Computed values

- TaPt2Si3 in Pmc21, no. 26: PBEsol volume 15.1 Å³/atom
- PtTe in R-3m, no. 166, Zn replacing Pt (ZnPt), 1 in 14: MACE-MPA-0 (machine-learned potential) (remark: doubtful: it includes the strain energy of another functional's geometry) substitutional energy 0.95 eV
- Ag2AuNTe4 in P-421m, no. 113: r²SCAN+SOC ΔE_f 0.35 eV per atom
- GaAl5P6 in R3, no. 146: DD-RSH-CAM calculated largest gap near E_F 2.716 eV, calculated HOMO-LUMO gap 2.716 eV
- W5As4 in I4/m, no. 87: PBEsol (remark: without LO-TO splitting) top zone-centre optical mode 311 cm⁻¹
- Ti3Te, thin (111)-oriented layer, about 7 Å thick, with Sn for the outermost Ti: WC electron work function 3.89 eV
- Sc3AsS2 in Immm, no. 71: r2SCAN lattice parameter a 3.751 Å, lattice constant b 5.307 Å, lattice constant c 11.24 Å
- PdPtSi in P4/nmm, no. 129: MACE-MPA-0 (machine-learned potential) stiffness matrix element C44 9.57 GPa, Poisson's ratio (Voigt–Reuss–Hill average) 0.427, longitudinal wave velocity of the polycrystalline aggregate 4.277 km s⁻¹, shear sound speed (polycrystalline) 1.527 km s⁻¹, Debye temperature (elastic) 208.0 K
- Cr3Si in Pm-3n: r²SCAN+rVV10 density of states within about 0.4 eV of the Fermi energy 0.643 states/eV per atom
- AlInO3 in C2/m: MACE-MPA-0 (machine-learned potential) Debye temperature (elastic) 512.0 K
- Ge2SbS3 in P21/m, no. 11: HSE06 density of states within about 0.4 eV of the Fermi energy 0.164 states/eV per atom
- ScCoPtGa in F-43m, no. 216: PBEsol volume 14.4 Å³/atom
- BaPdAgZn, thin (11-20)-oriented layer, about 9 Å thick, with Mg for the outermost Ag: r2SCAN electron work function 2.89 eV
- Sn3SiAs4S4 in P1: r²SCAN+D3(BJ) calculated bandgap energy 0.96 eV
- Mo3ZrS6Te2 in Imm2, no. 44: r²SCAN+D3(BJ) ΔE_f -0.96 eV per atom
- HfV2P in Cmcm, (100) surface, 8.3 Å film: r2SCAN electron work function 3.55 eV
- Ni3Sn(001) surface in Pmmn, no. 59, 13.5 Å film: r2SCAN calculated bandgap energy 0.00 eV; vs experimental value: bulk Ni3Sn (P63/mmc): band gap = 0 eV (a metal, no gap)
- IrPdGe2 in Pmn21, no. 31: HSE06 ΔE_f -0.55 eV per atom
- CuAu-I-type PtMn: PBEsol density of states within about 0.4 eV of the Fermi energy 0.652 states/eV per atom, largest local magnetic moment (spin contribution) 3.498 Bohr magnetons; vs experimental value: ordered moment = 4.3 μB (for Mn, neutron diffraction)
- AuBi2Sb in R-3m, no. 166: SevenNet-l3i5 (machine-learned potential) polycrystalline shear modulus in the Voigt-Reuss-Hill approximation 15.12 GPa, polycrystalline Young's modulus (Hill) 41.74 GPa, stiffness matrix element C11 77.43 GPa, stiffness matrix element C12 41.68 GPa, stiffness matrix element C13 53.48 GPa, stiffness matrix element C33 69.73 GPa
- La3Rh2 in R-3, no. 148: r2SCAN lattice parameter a 8.977 Å, lattice constant c 17.06 Å
- YBiO3 in R-3: MS1 volume 15.7 Å³/atom
- CsScS2(11-20) surface in P63/mmc, no. 194, 5.7 Å film: PBEsol VBM depth below vacuum 3.89 eV
- manganese disulfide in R-3m, no. 166: rMS-RPBEl density of states within about 0.2 eV of the Fermi energy 0.137 states/eV per atom, spin polarization around the Fermi energy -10.01 %, largest local magnetic moment (spin contribution) 2.963 Bohr magnetons; vs experimental value: MnS2 (pyrite, Pa-3): ordered moment = 5 μB (for Mn)
- CaInO2Cl in C2/m, no. 12, neutral In vacancy defect (VIn), 30-atom cell: HSE12s calculated HOMO-LUMO gap 2.304 eV, M_tot per cell 3 Bohr magnetons, largest local magnetic moment (spin contribution) 0.875 Bohr magnetons
- Cs2IBr3F2 in I4mm, no. 107: r²SCAN+rVV10 directional harmonic mean hole mass ⟨1/m_h*⟩⁻¹ 1.717 m_0, ΔE_mix vs. P4/mmm CsI2F and P4/mmm CsBr2F -24.12 meV atom⁻¹
- Mg3Pt7, thin (100)-oriented layer, about 14 Å thick ({110} on the underlying cubic axes), with In for the outermost Mg: r2SCAN electron work function 4.51 eV
- Mg2ZnSSe2(100) surface in Cmc21, no. 36, 6.2 Å film: HSE06 calculated min. direct gap 3.521 eV
- Th3P4-type hafnium(IV) nitride, neutral N self-interstitial (N(i)), 28-atom cell, N-rich: PBEsol E_f 4.21 eV
- HfGe2BiO8 in I-4m2, no. 119: SevenNet-0 (machine-learned potential) compression modulus 153 GPa
- PdNiIn3 in P-3m1, (10-10) surface, 11.5 Å film: HSEsol electron work function 4.49 eV
- Hf3Rh2In3 in P31m, no. 157: rev-vdW-DF2 density of states within about 0.4 eV of the Fermi energy 0.453 states/eV per atom